Simulation summary

Ta6CrRu [I4/mmm], Mn substituting for Ru, 1 in 4
functional: DFT (r2SCAN)
ΔE_sub: 1.28 eV

IrCo2 [P-6m2], (11-20) surface, 6.5 Å film
functional: hybrid DFT (HSE06)
remark: not the ground state; doubtful: it includes the strain energy of another functional's geometry
surface energy σ: 2.08 J m-2

Rh2Mg2Sr [I4/mmm], Ca dopant on a Mg site, doped with 25% calcium
functional: TM
electronic DOS in a window of about ±0.4 eV centered on the Fermi energy: 0.614 states/eV per atom

Al10CuCoW4 [P4/mmm]
functional: DFT (r2SCAN)
formation enthalpy: -0.15 eV atom⁻¹

CoMgAs (110) [Pnma], 5.0-Å-thick slab
functional: PBEsol+SOC
computed energy gap: 0.00 eV

CoVSi (001) [Pnma], 6.8-Å-thick slab
functional: DFT (r2SCAN)
surface energy σ: 3.18 J m-2

BaZnIn4 [Cmcm]
functional: PET-OMAD-S (machine-learned potential)
lowest zone-centre optic mode frequency (negative when imaginary): 37.03 cm^-1

Cu2ZnSnS4 [Pmn21], Cl substituting for S (site 3 of 3), 1 in 16
functional: DFT (LDA)
net spin magnetic moment per cell: 0.950 μB
maximum spin magnetic moment on a single atom: 0.262 μB

Hf3S2Se2Te2 [C2], neutral Hf vacancy (site 1 of 3), 27-atom cell
functional: mBJ
remark: doubtful: the cell, or its vacuum, may be too small for this result
computed width of the largest electronic gap close to EF: 1.006 eV
computed HOMO-LUMO energy gap ΔEHL: 0.000 eV

SrBaCs2Te2F2 [P4mm]
functional: DFT-PBEsol
formation enthalpy: -2.08 eV atom⁻¹

FeY2C2 [C2/m], neutral vacancy on the C sublattice (next to 1 Fe), 30-site supercell
functional: DFT (r2SCAN)
maximum spin magnetic moment on a single atom: 2.250 μB

L12 Pt3Ti
functional: DFT (LDA)
electronic DOS in a window of about ±0.4 eV centered on the Fermi energy: 0.839 states/eV per atom

RhIrMo2 [Pmm2]
functional: hybrid DFT (HSE06)
electronic DOS in a window of about ±0.4 eV centered on the Fermi energy: 0.612 states/eV per atom

Cu2MgSiS2Se2 (110) [Fmm2], 5.5-Å-thick slab
functional: DFT-PBEsol
ionization energy: 5.86 eV

Ga9In2Mg [P4/mmm]
functional: mBEEF
electronic DOS in a window of about ±0.4 eV centered on the Fermi energy: 0.357 states/eV per atom

LaCa6Te8 [I4/mmm], neutral H interstitial defect, 30-atom host supercell, chemical potentials taken from the elemental phases
functional: DFT (r2SCAN)
formation energy E_f: 0.06 eV

Pd2In [C2/m], (110) surface, 3.7 Å film
functional: PET-OMAD-S (machine-learned potential)
surface energy σ: 1.51 J m-2

KIBr2 [R-3m]
functional: SCAN
remark: doubtful: it includes the strain energy of another functional's geometry
formation enthalpy: -1.18 eV atom⁻¹

Al2B2P3Sb [R3m]
functional: DFT (LDA)
hole conductivity effective mass (directional harmonic mean): 0.302 mₑ

SrRh2Zn2 [I4/mmm]
functional: hybrid DFT (HSE06)
computed energy gap: 0.00 eV

rubidium aluminate (110) [I-42d], 15.8-Å-thick slab
functional: DFT (LDA)
E_vac − E_CBM: 1.95 eV

ordered Sn0.25Si0.75 [P-4m2]
functional: hybrid DFT (HSE06)
computed width of the largest electronic gap close to EF: 0.626 eV
computed HOMO-LUMO energy gap ΔEHL: 0.626 eV

calcium wolframate [C2/c], Zr dopant on a Ca site, sublattice concentration 1/4
functional: optB88-vdW
remark: doubtful: the moment doesn't fit the electron count, so bands are partly filled on this k-mesh
net spin magnetic moment per cell: 1.218 μB
maximum spin magnetic moment on a single atom: 0.713 μB

trirutile-type Bi2MgO6, Te dopant on a Bi site, sublattice concentration 1/8
functional: hybrid DFT (HSE06)
computed width of the largest electronic gap close to EF: 0.769 eV
computed HOMO-LUMO energy gap ΔEHL: 0.000 eV
observed: undoped Bi2MgO6 (trirutile, P42/mnm): band gap 1.66 eV (powder, UV-Vis diffuse reflectance)